DFT results

DFT (PBE) run on α-quartz SiO2 (space group P3221), (0001) surface, 7.4 Å film finished: ionization potential = 8.42 eV [lab value: SiO2 (amorphous): ionisation energy 9.4 eV]
PBE0 run on As2 Ga2 In1 P1(11-20) (space group P3m1), 8.2 Å film finished: ionization potential = 5.82 eV
PBE0@PBE run on Sb2 Te3 (space group Pnma), sheet, 1 layer finished: ionization potential = 5.38 eV
DFT (PBE) run on ordered Ga0.5Al0.5N(010) (space group Pmc2_1), 5.4 Å film finished: ionization potential = 5.79 eV
DFT (PBE) run on strontium copper antimonide (SrCuSb) (space group P6_3/mmc), (11-20) face, 8.9 Å film finished: ionization potential = 3.64 eV
DFT (PBE) run on chalcopyrite CuInSe2(110) (space group I-42d), 4.1 Å film finished: ionization potential = 5.04 eV [lab value: CuInSe2 (I-42d): ionisation energy 5.65 eV (single crystal, (011) face, photoelectron spectroscopy)]
r2SCAN meta-GGA run on ordered Sn0.25Si0.75(110) (space group C2/m), 3.9 Å film, hydrogen-capped finished: ionization potential = 5.96 eV
PBE+D3(BJ) run on Mo2 S3 Se3 W1 (space group Cm), sheet, 1 layer (remark: doubtful) finished: ionization potential = 5.17 eV
DFT (PBEsol) run on silver phosphide (AgP2) (space group P2_1/c), (001) face, 10.7 Å film finished: ionization potential = 5.15 eV
HSE06 hybrid DFT run on H-LaBO3(010), 7.7 Å film finished: ionization potential = 7.31 eV
vdW-DF2 run on O3 S1 Sr1(010) (space group P2_1/m), 13.1 Å film finished: ionization potential = 6.29 eV
HSE06 hybrid DFT run on platinum sulfide (PtS2) (space group P-3m1), sheet, 3 layers finished: ionization potential = 5.84 eV